DFT-PBEsol predicts that Ta4NbMo5 [P4/mmm] (+1.5% shear strain between [100] and [001]) has a calculated band gap of 0.00 eV.
SCAN predicts that LiIBr₂ [R3̄m, #166] has a calculated band gap of 1.09 eV.
DFT (LDA) gives Y₂Os₂CGe₂ [C2/m, #12] a calculated band gap of 0.00 eV.
DFT (LDA) predicts that CoNi₅Ir [I4mm, #107] has a calculated band gap of 0.00 eV.
DFT-HSE06 gives SrCaInN [Cmcm] a calculated band gap of 0.00 eV.
When SiO2 (quartz, P3121) is measured, the band gap is 9.0 eV (approximate). rSCAN predicts that α-cristobalite SiO2 [P41212] has a calculated band gap of 6.33 eV.
BEEF-vdW gives NiWSb₂ [P6₃/mmc, #194] a calculated band gap of 0.00 eV.
HSE12s gives SrMgAl4 [F-43m] a calculated band gap of 0.00 eV.
rev-vdW-DF2 predicts that PtTaF6 [C2/m] (-3.6% biaxial strain in the (100) plane, other dimensions held) has a calculated band gap of 0.00 eV.
HSE12s gives Ag₃VO₄ [P4̄3m, #215] a calculated band gap of 1.94 eV.
MN12-L gives Au₃NbS₂Se₂ [Cmm2, #35] a calculated band gap of 0.36 eV.
DFT-r2SCAN predicts that U2OsC2 [I4/mmm] (+2.4% biaxial strain in the (001) plane) has a calculated band gap of 0.00 eV.
rev-vdW-DF2 predicts that Cd₂Hg₂STe₃ [P3m1, #156] (-0.5% (0001) biaxial strain) has a calculated band gap of 0.00 eV.
WC gives AgAl [P6/mmm, #191] (lattice fixed to that of AgIn) a calculated band gap of 0.00 eV.
DFT-PBEsol gives Ti₆CrSb₂ [Amm2, #38] (uniaxial strain ∥ [001]: -2%) a calculated band gap of 0.00 eV.
r2SCAN+D3(BJ) predicts that ScBi₃Sb₂Te₉ [P3m1, #156] (uniaxial strain ∥ [112̄0]: +0.5%) has a calculated band gap of 0.52 eV.
As measured, EuCuAs (hexagonal BeZrSi-type, P63/mmc) has a band gap of 0 eV (metallic, no gap). BEEF-vdW predicts that EuCuAs [P6̄2m, #189] has a calculated band gap of 0.00 eV.
HSE12s gives Ba2PdS [R-3m] a calculated band gap of 0.96 eV.
DFT-HSE06 gives Ba₂Pd₄AuBi₃ [P4̄m2, #115] a calculated band gap of 0.00 eV.
HSE06+D3 gives C14H16Cl2N2O6 [P-1] (at 0.5 GPa) a calculated band gap of 2.51 eV.
DSH gives La₂Bi₂O₄I₃Br [I4mm, #107] a calculated band gap of 3.18 eV.
HSE06+D3 predicts that thiourea phase I (CH₄N₂S) has a calculated band gap of 4.61 eV.
DFT-HSE06 predicts that CdHg₃S₄ [I4̄2m, #121] has a calculated band gap of 0.81 eV.
DFT-HSE06 predicts that Mn₂Co₃PtNi₂ [Pmm2, #25] (remark: doubtful: it relaxed to a cell whose proportions differ from the given one's by over 8%) has a calculated band gap of 0.00 eV.